Computed values

NiPt(11-20) surface (space group R-3m), thickness t = 5.4 Å; DFT-PBEsol; surface formation energy 2.42 J m⁻²
TaMo (space group Cmmm), (100) surface, 8.0 Å film; DFT-PBEsol; average nearest-neighbor distance 2.654 Å; slab thickness between the outermost nuclei 6.245 Å; closest atom–atom distance 2.597 Å
Pd (space group Fm-3m); DFT (LDA); density of electronic states g(E) within roughly 0.2 eV on either side of the Fermi level 2.119 states/eV per atom; average vF 2.994 10⁵ m/s
orthorhombic cesium lead bromide; DFT-PBE; volume 40.4 Å³ per atom; vs expt.: volume = 39.66 Å³/atom (293 K, diffraction)
rutile titanium dioxide(100) surface (space group P42/mnm), thickness t = 11.6 Å; DFT-PBE; surface formation energy 0.63 J m⁻²; vs expt.: TiO2 (rutile, P42/mnm): mean surface energy = 2.2 J/m² (calorimetry)
TaMoSe4 (space group C2/m); PBE+D3(BJ); volume 20.4 Å³ per atom
AlB2P3(11-20) surface (space group P3m1), thickness t = 5.1 Å; RPBE; electron work function 5.10 eV
GeSiCSn (space group P63mc), indium substituting for germanium (In(Ge)), 1 out of 8; DFT-r2SCAN; density of electronic states g(E) within roughly 0.4 eV on either side of the Fermi level 0.096 states/eV per atom
iron(III) tantalate(001) surface (space group P21/c), thickness t = 10.2 Å; DFT-PBEsol (remark: not the ground state); electron work function 5.76 eV
3R-MoSSe, atomically thin sheet, 1L nanosheet; PBE+D3(BJ) (remark: doubtful); E_vac − E_VBM 6.01 eV
ordered Sn0.5Ge0.5Se2 (space group I-4), neutral vacancy on the tin sublattice (V(Sn)), +0.8% biaxial strain in the (001) plane, 30-atom supercell; DFT-PBEsol; calculated width of the largest electronic gap close to EF 0.669 eV; calculated HOMO-LUMO energy gap ΔEHL 0.669 eV
YAl3O6 (space group Cm); MACE-MPA-0 (machine-learned potential); volume 11.3 Å³ per atom
BaSrNb2O6 (space group Fm-3m), K substituting for Sr, 1 in 4; PET-OMat-S (machine-learned potential); substitutional energy 0.85 eV
PbSnTe2(110) surface (space group P4/mmm), thickness t = 9.6 Å; DFT-PBEsol; electron affinity χ 3.87 eV
magnesium alanate (space group P-3m1), atomically thin sheet, number of layers: 2; DFT-r2SCAN; E_vac − E_VBM 8.13 eV
gamma-gallium selenide (space group R3m), atomically thin sheet, number of layers: 2; PBE+D3; E_vac − E_VBM 5.45 eV; vs expt.: GaSe (phase not stated): ionisation energy = 5.4 eV
chalcopyrite MgSnAs2; DFT-PBE; cell length a 6.158 Å; length of lattice vector c 12.06 Å
MnZn4Se5 (space group R3m), (11-20) surface, 8.2 Å film; MACE-MPA-0 (machine-learned potential); surface formation energy 0.34 J m⁻²
TaW2Si6 (space group C2/m), (100) surface, 7.9 Å film; DFT-r2SCAN; density of electronic states g(E) within roughly 0.2 eV on either side of the Fermi level 0.519 states/eV per atom
TiTaSi4 (space group Amm2); DFT (LDA); density of electronic states g(E) within roughly 0.2 eV on either side of the Fermi level 0.445 states/eV per atom
M'-type yttrium tantalate(010) surface, thickness t = 5.5 Å; DFT-PBE; surface formation energy 0.53 J m⁻²
rock-salt LaTe (space group Fm-3m), (001) surface, 16.2 Å film; DFT-PBE; density of electronic states g(E) within roughly 0.2 eV on either side of the Fermi level 0.661 states/eV per atom
ordered Ga0.5Al0.5Sb0.25As0.75 (space group Cm); DFT-PBE; average distance from Sb to its 4 nearest neighbors 2.637 Å; average distance from As to its 4 nearest neighbors 2.509 Å
TaV4Cr (space group F-43m), zirconium substituting for tantalum (Zr(Ta)), 1 out of 4; PET-OMat-S (machine-learned potential); substitutional energy 0.56 eV
silver subfluoride (Ag2F), (11-20) face, thickness t = 4.4 Å; DFT-PBEsol; electron work function 4.48 eV
ordered TiGe0.5Si1.5(100) surface (space group C2), thickness t = 8.4 Å; DFT-r2SCAN (remark: doubtful: it includes the strain energy of another functional's geometry); surface formation energy 1.78 J m⁻²
Hf2TiSe6 (space group C2/m), sheet, 1 layer; DFT-r2SCAN; E_vac − E_VBM 5.56 eV
Ag3Sn (space group Pmmn), (100) surface, 4.8 Å film; DFT-PBE (remark: doubtful: it includes the strain energy of another functional's geometry); surface formation energy 0.51 J m⁻²
TiVNb2O8 (space group C222); SevenNet-l3i5 (machine-learned potential); shear modulus (VRH average) 31.29 GPa; aggregate Young's modulus Y (VRH) 86.68 GPa; highest zone-center phonon frequency of the computed cell 758.7 1/cm; ΔH_mix relative to VNbO4 (I-4m2) and TiNbO4 (I-4m2) -30.84 meV/atom; ν (Hill average) 0.385; isotropic aggregate VP 6.143 km/s
titanium monosilicide, (100)-oriented film, around 7 angstroms thick, outermost titanium swapped out for hafnium; DFT-PBEsol; density of electronic states g(E) within roughly 0.2 eV on either side of the Fermi level 0.572 states/eV per atom
ordered Cd0.75Zn0.25Se0.5Te0.5(010) surface (space group Cm), thickness t = 4.4 Å; HSE06@PBE; electron affinity χ 3.39 eV
TiNb2CN2(10-10) surface (space group P-3m1), thickness t = 8.1 Å; DFT (LDA); electron work function 3.94 eV